Calculated properties

Task: estimate the rMS-RPBEl result for Al3Cu2RhZr3 in P-62m, no. 189.
Answer: volume 16.9 Å³ per atom

Q: What does PET-OMat-S (machine-learned potential) give for Cr3Hf2Mn in R-3m, no. 166 (+3.6% uniaxial strain along [11-20])?
A: The volume is 14.8 Å³ per atom.

Q: What does r²SCAN give for InZn2Zr in I-4m2, no. 119?
A: The volume is 18.7 Å³ per atom.

Task: estimate the MACE-MPA-0 (machine-learned potential) result for CdO6Sr5 in C2/m, no. 12.
Answer: volume 16.8 Å³ per atom

Task: estimate the rVV10 result for Bi2N in R-3m, no. 166.
Answer: volume 22.8 Å³ per atom

Q: What does HSE06 give for Zr2TiSn in P4/mmm?
A: The volume is 20.8 Å³ per atom.

Q: What does PBEsol give for K2AuCuSe2 in C2/m?
A: The volume is 30.8 Å³ per atom.

Q: What does MACE-MPA-0 (machine-learned potential) give for Sr2OIBr in Ima2 (+1.5% biaxial strain in the (100) plane)?
A: The volume is 31.7 Å³ per atom.

Q: What does PBEsol give for KCaAs in P4/nmm?
A: The volume is 32.6 Å³ per atom.

Q: What does HSE06 give for Gd2S3-type scandium(III) oxide?
A: The volume is 10.3 Å³ per atom.
In experiments on Sc2O3 (Ia-3), the volume is 11.80 Å³/atom (diffraction).

Task: estimate the optB86b-vdW result for IrRh7 in Fm-3m.
Answer: volume 13.8 Å³ per atom

Q: What does MACE-MPA-0 (machine-learned potential) give for MgS3Se3Zn5 in P3m1, no. 156 (+2.4% biaxial strain in the (0001) plane)?
A: The volume is 23.3 Å³ per atom.

Task: estimate the OFR2 result for TaRh2Al in P4/mmm.
Answer: volume 14.3 Å³ per atom

Task: estimate the r²SCAN+rVV10 result for Zr3NiO in Cmcm (+1.5% biaxial strain in the (010) plane).
Answer: volume 16.2 Å³ per atom

Task: estimate the PET-OMat-S (machine-learned potential) result for In2Al3As3Sb2 in R3m.
Answer: volume 28.4 Å³ per atom

Q: What does r²SCAN+D3(BJ) give for L12 Pt3In in Pm-3m?
A: The volume is 16.0 Å³ per atom.
Measurements on Pt3In (Pm-3m) find a volume of 15.86 Å³/atom (diffraction).